Calculated properties

r²SCAN gives TaIr (Pmma) a real dielectric function ε1(633 nm) of 5.1 and an optical dielectric constant (imaginary part, 633 nm) of 21.

r²SCAN+rVV10 gives Ga2SnI8 (C2/m) a principal component of the electric field gradient at the gallium site of -2.85 ×10²¹ V/m², a gallium electric field gradient (EFG) asymmetry parameter of 0.03, a magnitude of e²qQ/h at the Ga site of 11.8 MHz, a highest-frequency Ga NQR line of 5.90 MHz, a principal component of the electric field gradient at the tin site of -1.74 ×10²¹ V/m² and a tin electric field gradient (EFG) asymmetry parameter of 0.59.

r²SCAN+rVV10 gives C4H3AgN2O (P2_1/c) a N 2p orbital occupancy per atom of 3.5, an occupied N 2p band center relative to the valence band maximum of -4.81 eV, a H 1s orbital occupancy per atom of 0.6 and an occupied H 1s band center relative to the valence band maximum of -6.50 eV.

r²SCAN+rVV10 predicts that AlCl3 (C2/m) has a mean Bader basin volume V_Bader of Al of 4.1 Å3 and a mean Bader basin volume V_Bader of Cl of 28.0 Å3.

r²SCAN+rVV10 predicts that C16H12F3NO4 (P-1) has a calculated E_gap of 2.10 eV.

r²SCAN predicts that Y3ZrFe8 (R3m) has a volume of 16.2 Å³ per atom.

r²SCAN predicts that Hf2Cu2Al (P4/mbm) has a real dielectric function ε1(633 nm) of -1.4 and an optical dielectric constant (imaginary part, 633 nm) of 24.

r²SCAN gives Ba3Sr2Ca2 (C2/m) a principal component of the electric field gradient at the strontium site of -1.56 ×10²¹ V/m², a strontium electric field gradient (EFG) asymmetry parameter of 0.39, a magnitude of e²qQ/h at the Sr site of 11.5 MHz, a highest-frequency Sr NQR line of 1.90 MHz, a principal component of the electric field gradient at the calcium site of 1.03 ×10²¹ V/m² and a calcium electric field gradient (EFG) asymmetry parameter of 0.08.

r²SCAN predicts that Eu7Cl2F12 (P-6) has a B/G of 2.29, a speed of sound (longitudinal) of 4.13 km s⁻¹, a vt of 2.17 km s⁻¹, a mean sound velocity vm of 2.43 km s⁻¹, a Debye temperature (ΘD) of 287 K and a minimum lattice thermal conductivity of 0.74 W m-1 K-1.

r²SCAN predicts that Y3IrSi3 (C2/m) has a mean Bader basin volume V_Bader of Y of 16.1 Å3, a mean Bader basin volume V_Bader of Ir of 24.5 Å3 and a mean Bader basin volume V_Bader of Si of 22.9 Å3.

r²SCAN gives YCrS3 (Pnma) a site-projected magnetic moment of Cr of 2.73 μB.

r²SCAN gives Co2RhIr2 (Cmmm) a Co spin moment magnitude (with SOC) of 2.09 μB and an Ir spin moment magnitude (with SOC) of 0.44 μB.

r²SCAN+rVV10 predicts that C10H8Er2N4O14S (C2/c) has a N 2p orbital occupancy per atom of 3.6, an occupied N 2p band center relative to the valence band maximum of -4.82 eV, a H 1s orbital occupancy per atom of 0.5, an occupied H 1s band center relative to the valence band maximum of -7.07 eV, a S 3p orbital occupancy per atom of 1.2 and an occupied S 3p band center relative to the valence band maximum of -6.43 eV.

r²SCAN gives Cu2ZnO4 (Pbcm) a Cu 3d orbital occupancy per atom of 9.0, an occupied Cu 3d band center relative to the valence band maximum of -2.99 eV, a Zn 3d orbital occupancy per atom of 9.9, an occupied Zn 3d band center relative to the valence band maximum of -4.77 eV, an O 2p orbital occupancy per atom of 5.0 and an occupied O 2p band center relative to the valence band maximum of -3.29 eV.

r²SCAN gives GdRuSi (P4/nmm) a magnetic moment per atom of 2.57 Bohr magnetons per atom. In the lab, GdRuSi (P4/nmm) shows a saturation moment per atom of 2.133 μB (magnetization).

r²SCAN gives Ti3Rh2Au (P4/mmm) a volume magnetization μ0M of 0.23 T and a spin polarisation at the Fermi level of 2 %.